DFT results

compound; space group; case; theory; remark; result; measured
Ti2GaN; P6_3/mmc; +0.75% uniaxial strain along [0001]; DFT-HSE06; -; volume 12.8 Å³/atom; -
Ni2CuIn5; Imm2; at 12 GPa; DFT-r2SCAN; -; volume 17.2 Å³/atom; -
MnO; R-3m; -1.2% biaxial strain in the (0001) plane; rigid-ion Morse (force field); -; volume 10.8 Å³/atom; unstrained MnO (Fm-3m): volume = 11.02 Å³/atom (diffraction)
Ca2IrGaO6; C2/m; +1.5% biaxial strain in the (010) plane; MACE-MPA-0 (machine-learned potential); -; volume 11.9 Å³/atom; -
SnSiN2; Ima2; at 5 GPa; DFT-PBEsol; -; theoretical smallest valence-to-conduction band gap at the same k-point 1.462 eV; -
CdZn2BiSb; P-3m1; -; N12; -; volume 24.7 Å³/atom; -
CrRu2MoN4; P-3m1; -; DFT-r2SCAN; -; mean density of states in a window of roughly ±0.2 eV centred on E_F 0.955 states/eV per atom; -
SnGe3Se3Te; Amm2; +1% biaxial strain in the (100) plane; vdW-DF-C09; -; theoretical smallest valence-to-conduction band gap at the same k-point 0.538 eV; -
wurtzite CdS; P63mc; -; SevenNet-0 (machine-learned potential); -; volume 26.3 Å³/atom; volume = 25.12 Å³/atom (diffraction)
Ni2AgCuIn2; P3m1; -; DFT-PBEsol; -; mean density of states in a window of roughly ±0.2 eV centred on E_F 0.470 states/eV per atom; -
Fr2HfH6; P-3m1; -; RS-DDH; -; theoretical smallest valence-to-conduction band gap at the same k-point 4.132 eV; -
CdMg5Te6; P3m1; -; PET-OMat-S (machine-learned potential); -; volume 34.9 Å³/atom; -
Sn4H8N2S2; C2/c; -; r2SCAN+rVV10; -; CBM effective mass 0.67 m_0; -
AmSb; R-3m; -; DFT-PBEsol; -; ΔH_f -0.82 eV per atom; -
Hf2Pd2SiGe3; Amm2; -; PET-OMat-S (machine-learned potential); without LO-TO splitting; highest Γ-point phonon frequency 415 1/cm; -
CH4N2O; P21212; at 1 GPa; HSE06+D3(BJ); doubtful: it relaxed to a cell whose proportions differ from the given one's by over 8%; theoretical VBM–CBM gap 7.10 eV; -
NiPtSe2; Pnnm; -; MACE-MPA-0 (machine-learned potential); doubtful: it relaxed to a cell whose proportions differ from the given one's by over 8%; "Hill-averaged shear modulus G_H 16.91 GPa; aggregate Young's modulus Y (VRH) 46.90 GPa; Poisson's ratio ν_H in the Hill approximation 0.387; polycrystalline P-wave velocity 3.127 km/s; polycrystalline shear wave velocity 1.342 km/s; θ_D^el 171.6 K"; -
Gd2AgZn; P4/mmm; +2% biaxial strain in the (001) plane; MS-B86bl; -; "mean density of states in a window of roughly ±0.2 eV centred on E_F 0.754 states/eV per atom; average Fermi velocity 3.579 10⁵ m/s; spin polarisation in the vicinity of the Fermi level 21.02 %; largest single-site spin moment (m_max) 7.008 Bohr magnetons"; -
Ti2FeIr2PdTl2; P-4m2; -; DFT-PBEsol; -; "mean density of states in a window of roughly ±0.2 eV centred on E_F 0.451 states/eV per atom; Hill-averaged shear modulus G_H 70.59 GPa; aggregate Young's modulus Y (VRH) 189.0 GPa; second-order elastic constant C11 247.8 GPa; second-order elastic constant C12 158.1 GPa; second-order elastic constant C13 171.1 GPa"; -
BaSrBi4O12; C2/m; -; DFT-r2SCAN; -; CBM effective mass 0.44 m_0; -
C6H8Cl6Cu2N4; P-1; -1.6% biaxial strain in the (001) plane; rVV10; not the ground state; volume 12.8 Å³/atom; unstrained C6H8Cl6Cu2N4 (P-1): volume = 13.16 Å³/atom (293 K, diffraction)
Pd7Cu; Fm-3m; -; DFT-PBEsol; -; bulk modulus K 199 GPa; -
Ba2Zr2N5; P4/mmm; on the lattice of Ba2Zr2O5; DFT-r2SCAN; -; mean density of states in a window of roughly ±0.2 eV centred on E_F 0.802 states/eV per atom; -
YGe3; Cmcm; -1% biaxial strain in the (100) plane; DFT-HSE06; -; volume 20.3 Å³/atom; -